In the lab, FeF3 (R-3c) shows an ordered moment of 4.45 μB (rhombohedral, for Fe, neutron diffraction) and a saturation magnetisation of 0.00402 T (300 K, weak ferromagnetic moment).
Task: estimate the r2SCAN+U result for rhombohedral FeF$_{3}$.
Answer: largest atomic moment 4.08 μB, magnetisation 0.00 T and lead of parallel spins over the best other order -135 meV per magnetic atom

Q: What does G0W0 with spin-orbit coupling give for RbTl3(TeO3)2 in P63/m?
A: The computed band gap is 3.64 eV.

Task: estimate the r2SCAN result for Hg6(AsO4)(BO3) in R3.
Answer: formation energy -0.91 eV/atom

Task: estimate the r2SCAN result for YbPd3S4 in Pm-3n (remark: the magnetic order is undecided).
Answer: largest atomic moment 0.39 μB, magnetisation 0.03 T, size of the spin polarisation at Fermi level 70 % and lead of parallel spins over the best other order 4 meV per magnetic atom

Q: What does r2SCAN+D3 give for CaS$_{2}$ in No. 140?
A: The density is 2.81 g/cm³.

Q: What does r2SCAN give for Na₃TbCl₆ in No. 146?
A: The volume is 26.2 Å³/atom.

Measurements on KAuSe (Cmcm) find a volume of 29.27 Å³/atom (diffraction).
Task: estimate the r2SCAN+rVV10 result for KAuSe in No. 63.
Answer: volume 28.6 Å³/atom

Q: What does PBEsol give for SrSb$_{2}$ in No. 227?
A: The volume is 30.7 Å³/atom.

Q: What does r2SCAN+rVV10 give for NdAgSb$_{2}$ in No. 129?
A: The formation energy is -0.80 eV/atom.

Task: estimate the r2SCAN result for Sr$_{2}$C$_{2}$I in No. 15.
Answer: computed band gap 0.00 eV

Q: What does r2SCAN give for HfCd in No. 129?
A: The density is 11.34 g/cm³, the energy above competing phases is -13 meV/atom, the cohesive energy is 3.81 eV/atom and the states at Fermi level is 0.50 per eV per atom.

Q: What does r2SCAN give for Sc2RhIr in P4/mmm?
A: The formation energy is -1.11 eV/atom.